Computed values

According to r²SCAN, AlTiC2 in P-6m2 has a volume per atom of 12 Å3/atom. When GeO2 (P42/mnm) is measured, the volume is 9.21 Å³/atom (diffraction). At the MACE-MPA-0 (machine-learned potential) level, α-PbO2-type GeO2 in Pbcn shows a volume per atom of 10 Å3/atom. According to MACE-MPA-0 (machine-learned potential), NiPt2Ru3 in P4/mmm (+1.5% (100) biaxial strain) has a strain energy per atom of 9.181 meV per atom and a mean biaxial stress (tension positive) of 6.837 GPa. At the optB86b-vdW level, SbS2 in C2/m shows a volume per atom of 23 Å3/atom. According to PET-OMat-S (machine-learned potential), Ga7N2P2As3 in R3m (-0.75% (0001) biaxial strain) has a volume per atom of 19 Å3/atom. At the MS-B86bl level, K2PtCl6-type PbRb2Cl6 (using the Rb2PoCl6 cell parameters) shows a theoretical min. direct gap of 1.884 eV. As measured, Au4V (I4/m) has an ordered moment of 1 μB (for V, pulsed-field magnetization). According to GGA-PBEsol, Au4V in I4/m (remark: not the ground state) has a density of electronic states g(E) within roughly 0.2 eV on either side of the Fermi level of 0.867 states/eV per atom, a spin polarization P close to the Fermi level of 72.25 % and a highest spin moment of any atom of 1.715 μ_B. At the PET-OMAD-S+D3(BJ) (machine-learned potential) level, AlBiSe3 in R3m shows a compression modulus of 52 GPa.